Computed values

We ran DFT (LDA) on a free-standing 2D crystal of GeSe (remark: without LO-TO splitting) and found that its top optical phonon is 248 cm⁻¹.

When LiPF₆ (R3̄, no. 148) is calculated with DFT (PBEsol) (remark: without LO-TO splitting), the top optical phonon is 799 cm⁻¹.

We ran PET-OMat-S+D3(BJ) (machine-learned potential) on WS₂ (P6₃/mmc, no. 194) (+4.5% uniaxial strain along [1-100]) (remark: without LO-TO splitting) and found that its top optical phonon is 429 cm⁻¹. Measurements on WS2 (P63/mmc) find a highest zone-centre phonon of 438 cm⁻¹ (at 300 K, by infrared reflectance, on a pressed pellet).

When Zr₂TiSiO₈ (I4̄m2, no. 119) is calculated with DFT (PBE) (remark: without LO-TO splitting), the top optical phonon is 919 cm⁻¹.

When BaZrAu₄Al₄ (P4mm, no. 99) is calculated with MACE-MPA-0 (machine-learned potential) (remark: without LO-TO splitting), the top optical phonon is 371 cm⁻¹.

We ran PET-MAD-S 1.6 (machine-learned potential) on RuSi (P213) (on the lattice of CoSi) (remark: without LO-TO splitting) and found that its top optical phonon is 576 cm⁻¹.

We ran SevenNet-l3i5 (machine-learned potential) on ordered MgS₀.₈Te₀.₂ (I4/m, no. 87) (remark: without LO-TO splitting) and found that its top optical phonon is 299 cm⁻¹.

When CdTe (-1.5% uniaxial strain along [111]) is calculated with Stillinger-Weber (force field) (remark: without LO-TO splitting), the top optical phonon is 171 cm⁻¹. When unstrained CdTe (F-43m) is measured, the highest zone-centre phonon is 141 cm⁻¹ (Raman scattering).

We ran PET-MAD-S 1.6+D3(BJ) (machine-learned potential) on Ba₂SnPbO₆ (Fm3̄m, no. 225) (+2% biaxial strain in the (001) plane, other dimensions held) (remark: without LO-TO splitting) and found that its top optical phonon is 688 cm⁻¹.

When cubic PbTiO₃ (Pm3̄m, no. 221) is calculated with DFT (PBE) (remark: without LO-TO splitting), the top optical phonon is 460 cm⁻¹. Measurements on PbTiO3 (tetragonal perovskite, P4mm) find a highest zone-centre phonon of 626.8 cm⁻¹ (ceramic, 300 K, unpolarised Raman).

We ran MACE-MPA-0 (machine-learned potential) on theta-TaN (P6̄m2, no. 187) (remark: without LO-TO splitting) and found that its top optical phonon is 447 cm⁻¹.

When zinc-blende Sn₀.₅Ge₀.₅ is calculated with DFT (LDA) (remark: without LO-TO splitting), the top optical phonon is 239 cm⁻¹.

We ran revPBE on BeZnSe₂ (P3m1, no. 156) (+3% shear strain between [0001] and [11-20]) (remark: doubtful; without LO-TO splitting) and found that its top optical phonon is 698 cm⁻¹.

When Li2SnN2 (P-3m1) is calculated with DFT (PBE) (remark: without LO-TO splitting), the top optical phonon is 557 cm⁻¹.

When ordered In₀.₅Ga₀.₅As₀.₅Sb₀.₅ (R3m, no. 160) (+1.2% biaxial strain in the (0001) plane) is calculated with DFT (PBE) (remark: without LO-TO splitting), the top optical phonon is 204 cm⁻¹.

We ran PET-OMAD-S (machine-learned potential) on cubic Laves phase Be₂Ta (at 9 GPa) (remark: without LO-TO splitting) and found that its top optical phonon is 658 cm⁻¹.

When InAlO₃ (R32, no. 155) is calculated with SevenNet-l3i5 (machine-learned potential) (remark: without LO-TO splitting), the top optical phonon is 672 cm⁻¹.

When ordered Ge₀.₂₅Si₀.₇₅C (P3m1, no. 156) (+0.75% biaxial strain in the (0001) plane) is calculated with DFT (PBEsol) (remark: without LO-TO splitting), the top optical phonon is 887 cm⁻¹.

When ordered Hg₀.₅Zn₀.₅S (P3m1, no. 156) (+1% biaxial strain in the (10-10) plane, other dimensions held) is calculated with DFT (PBEsol) (remark: without LO-TO splitting), the top optical phonon is 314 cm⁻¹.

When Ba2ZrS4 (I4/mmm) (-1% biaxial strain in the (001) plane) is calculated with PET-OMAD-S (machine-learned potential) (remark: without LO-TO splitting), the top optical phonon is 392 cm⁻¹.

When rock-salt VO (Fm-3m) is calculated with DFT (PBEsol) (remark: without LO-TO splitting), the top optical phonon is 243 cm⁻¹.

When fluorite-type Al₂Cu (-3% biaxial strain in the (001) plane) is calculated with DFT (r2SCAN) (remark: without LO-TO splitting), the top optical phonon is 332 cm⁻¹.

We ran EAM (force field) on TiAl2 (Cmmm) (-2.4% biaxial strain in the (001) plane) (remark: without LO-TO splitting) and found that its top optical phonon is 405 cm⁻¹.

When GaAlNP (P3m1, no. 156) (+2% biaxial strain in the (0001) plane, other dimensions held) is calculated with PET-OMAD-S+D3(BJ) (machine-learned potential) (remark: without LO-TO splitting), the top optical phonon is 530 cm⁻¹.